1. Cu2InGaO4 in P-3m1: r²SCAN+D3(BJ) average volume per atom 12 A^3/atom
2. LaLuTaNbO8 in P2, -1% biaxial strain in the (010) plane: LAK electron effective mass 2.98 m₀
3. WC-type ZrS in P-6m2: PBEsol lattice parameter a 3.413 Å, c-axis lattice parameter 3.429 Å, ρ_calc 5.917 g/cc, mean nearest-neighbour (NN) spacing 2.612 Å [expt.: a = 3.446, c = 3.445 Å (powder)]
4. AgMn₂TlO₄ in P6₃/mmc, #194: PBE+U lattice parameter a 3.132 Å, c-axis lattice parameter 26.54 Å
5. CoSbO₃ in P4mm, #99, under biaxial strain of -1.6% in the (001) plane: rev-vdW-DF2 average volume per atom 12 A^3/atom
6. Au₂CuInSn in P3m1, #156, under biaxial strain of -4.5% in the (112̄0) plane: PBE average volume per atom 20 A^3/atom
7. Ta5NbN6 in P-62m: PBEsol formation energy -1.4 eV/atom
8. MgCuF4 in Cmmm: PBE (remark: doubtful: it includes the strain energy of another functional's geometry) formation energy -2.5 eV/atom
9. SrCaTi2O6 in I-42m, +3% shear strain between [100] and [001]: r²SCAN+D3(BJ) calculated band gap Eg 2.7 eV
10. In₃Al₅N₈ in Pm, #6: PBE calculated Eg (direct) 1.644 eV
11. Zn3PBi in Pmm2, +2.4% biaxial strain in the (001) plane, other dimensions held: PBEsol (remark: doubtful) strain-induced change in total energy 7.897 meV per atom
12. InSc₃O₆ in Cm, #8: PBEsol hole effective mass mh* harmonically averaged over directions 2.551 m₀